formula & symmetry & system & method & remark & result & experiment \\
\hline
Co$_{3}$Rh$_{2}$Ru & P3m1 & - & PBE & - & lattice constant a 2.649 Å; lattice constant c 12.45 Å & - \\
HfSeSi & P4/nmm & C$_\text{Se}$ center, -1% (001) epitaxial strain, dopant fraction 1/16 & r2SCAN & doubtful & substitution energy 3.50 eV & - \\
P & - & sheet & LDA & - & ionization potential 6.33 eV & - \\
CuAl2-type NiTa$_{2}$(101) surface & - & 7.5 Å thick film & PBE & - & density of states within about 0.2 eV of the Fermi level 1.107 states/eV per atom & - \\
wurtzite MgO & P63mc & (10-10) surface, 11.5 Å film & PBE & - & calculated band gap 2.78 eV & bulk MgO (magnesia, Fm-3m): band gap 7.8 eV \\
MoSSe & P$\bar{6}$m2 & Sb$_\text{Mo}$ center (next to 6 S), 1 in every 8 substituted & vdW-DF-cx & doubtful: it includes the strain energy of another functional's geometry & substitution energy 4.99 eV & - \\
Al$_{3}$AsP$_{2}$(11$\bar{2}$0) surface & P3m1 & 5.9 Å thick film & HSE06 & - & ionization potential 5.96 eV & - \\
ordered In$_{0.125}$Ga$_{0.875}$As & P1 & neutral v$_\text{Ga}$ center (site 7 of 7), 32-atom cell, chemical potentials of the pure elements & r2SCAN & doubtful: it includes the strain energy of another functional's geometry & defect formation energy 3.50 eV & - \\
ordered GeS$_{0.5}$Se$_{0.5}$ & P2$_{1}$/m & - & rev-vdW-DF2 & - & volume 22.3 Å³ per atom & - \\
SiZr$_{2}$(101) surface & I4/mcm & 6.2 Å thick film & vdW-DF-cx & - & work function 2.97 eV & - \\
alpha-B$_{3}$BiO$_{6}$ & - & Sn$_\text{B}$ center (3-fold site), 1 in every 12 substituted & r2SCAN & doubtful & largest spin moment on one atom 0.086 μB & - \\
MoNW(11$\bar{2}$0) surface & R3m & 7.2 Å thick film & r2SCAN & - & density of states within about 0.2 eV of the Fermi level 0.737 states/eV per atom & - \\
ordered Ge$_{0.25}$Si$_{0.75}$(11$\bar{2}$0) surface & P3m1 & 7.8 Å thick hydrogen-passivated film & PBEsol & doubtful: it includes the strain energy of another functional's geometry & surface energy relative to the bulk and H2 molecules 0.218 J/m² & - \\
GaIn$_{2}$S$_{3}$Se & P3m1 & - & rev-vdW-DF2 & - & volume 25.2 Å³ per atom & - \\
wurtzite AlP & P63mc & Ge substituting for P, 1 in 18 & PET-MAD-S 1.6 (machine-learned potential) & - & substitution energy 2.74 eV & - \\
rhombohedral graphite (C) & - & - & rev-vdW-DF2 & - & lowest optical phonon at the zone centre (negative if imaginary) 852.4 cm⁻¹ & - \\
Ga$_{6}$La$_{2}$Mn & - & (111) film, approximately 10 Å thick, indexed in the ordered unit cell, with Cd on the outermost Ga sites & PBE & - & work function 3.85 eV & - \\
BrIn & Cmcm & sheet, 3-layer & PBE0@PBE & - & calculated band gap 2.39 eV & bulk BrIn (Cmcm): band gap 2.13 eV (single crystal, 2 K, wavelength-modulated absorption) \\
M'-type LuO$_{4}$Ta(010) surface & - & 5.4 Å thick film & r2SCAN & - & electron affinity 2.91 eV & - \\
YSc5N6 & P2/m & Al substituting for Sc (site 1 of 3), 1 in 10 & PBEsol & - & lattice constant a 5.534 Å; lattice constant b 3.191 Å; lattice constant c 7.809 Å; mean distance from the doped site to its 6 nearest neighbours 2.174 Å; change in volume per atom -1.856 % & - \\
Sn3SSe5 & - & neutral Sn vacancy (next to 6 Se) in a sheet, 27-atom cell & PBEsol & doubtful & work function 5.88 eV & - \\
SSeW & - & neutral S$_\text{Se}$ center in a sheet, 36-atom host supercell & HSEsol & doubtful & ionization potential 6.24 eV & - \\
LiRbS(100) surface & P4/nmm & 8.7 Å thick film & PBEsol & - & calculated band gap 2.20 eV & - \\
ordered ZnS$_{0.8}$Se$_{0.2}$ & Cm & - & PBEsol & - & shortest distance between two atoms 2.317 Å & - \\
Al$_{2}$NP(11$\bar{2}$0) surface & R3m & 5.2 Å thick film & PET-OMat-S (machine-learned potential) & - & surface energy 0.76 J/m² & - \\
Mo2Se3Te & Pmm2 & neutral Se vacancy (site 3 of 3), 24-atom cell, from the pure elements & PBE+D3(BJ) & - & defect formation energy 3.35 eV & - \\
ordered Cd0.75Hg0.25Se0.125S0.125Te0.75 & R3m, No. 160 & - & HSE03 & - & calculated band gap 0.93 eV & - \\
Au & - & Co$_\text{Au}$ center, 1 in every 27 substituted & vdW-DF & doubtful: it includes the strain energy of another functional's geometry & substitution energy 0.94 eV & - \\
TaNb2MoAs8 & Cm & Al substituting for As (next to 3 Nb and 2 Ta), 4.17% Al & SCAN & - & density of states within about 0.4 eV of the Fermi level 0.257 states/eV per atom & - \\
BN & P$\bar{6}$m2 & sheet, 3-layer & GLLB-SC & - & calculated band gap 7.38 eV & BN (P-6m2): optical gap 5.83 eV (film, 1 layer, UV-vis absorption) \\
CdS$_{2}$Se$_{2}$Zn$_{3}$ & P3m1 & - & LDA & - & calculated widest gap near the Fermi level 0.452 eV; calculated gap between filled and empty levels 0.452 eV & - \\
rutile HfO$_{2}$ & - & - & MACE-MPA-0 (machine-learned potential) & - & volume 12.7 Å³ per atom & HfO2 (P21/c): volume 11.53 Å³/atom (diffraction) \\